Simulation summary

We ran DFT-LDA on Ta2Ru2Ni3Si8 (space group R3m, rhombohedral) (remark: doubtful: it includes the strain energy of another functional's geometry) and found that its formation enthalpy is -0.35 eV per atom.
When Tl6ClBr5 (space group C2/m, monoclinic) is calculated with DFT (PBEsol) (remark: doubtful), the directionally averaged hole effective mass (harmonic mean) is 0.320 m₀.
When zinc-blende AlAs (space group F-43m) is calculated with GFN1-xTB (tight binding), the average volume per atom is 21.7 Å³ per atom. In experiments on AlAs (F-43m), the volume is 22.67 Å³/atom (diffraction).
We ran SevenNet-l3i5 (machine-learned potential) on SnSi2Ge3 (space group Imm2, orthorhombic) (-2% uniaxial strain along [010]) and found that its average volume per atom is 23.8 Å³ per atom.